Computed values

| Formula | Space group | Case | Theory | Volume per atom [A^3/atom] | measured |
|---|---|---|---|---|---|
| Ag2SrSe2 | I4/mmm, #139 | - | HSE06 | 23.7 | - |
| W3Ti2N5 | P-6m2, #187 | - | SCAN | 9.9 | - |
| ZrN | P-62m, #189 | - | r2SCAN | 13.2 | ZrN (Fm-3m): volume 11.99 Å³/atom (diffraction) |
| BiTl2YSe4 | P2/m, #10 | - | SevenNet-0 (machine-learned potential) | 30.3 | - |
| Ga3RhCa | I4mm, #107 | - | r2SCAN | 19.0 | - |
| AuPtRhMg | Pmmm, #47 | - | PET-MAD-S 1.6 (machine-learned potential) | 15.3 | - |
| GeSi7 | R3m, #160 | - | SevenNet-0 (machine-learned potential) | 20.8 | - |
| ScLaSe2O2 | Aea2, #41 | - | PBEsol | 17.8 | - |
| Rb2SrCd2S4 | C2/m | +1% biaxial strain in the (001) plane | PBEsol | 28.3 | - |
| spinel Ni2GeO4 | - | at 12 gigapascals | PBEsol | 9.3 | - |
| Al2ZnSeTe3 | P1, #1 | - | PBEsol | 28.3 | - |
| TiNa2K2Te4 | C222, #21 | - | PBEsol | 39.1 | - |
| BaSr2In4O9 | R32 | - | MACE-MPA-0+D3(BJ) (machine-learned potential) | 15.2 | - |
| Zr4SiGe | Imma | - | GAM | 19.4 | - |
| HfPd6In | P4/mmm | - | HISS | 15.9 | - |
| B6P2AsSb3 | P3m1, #156 | biaxially strained by -1.6% in the (10-10) plane | HSE06 | 14.6 | - |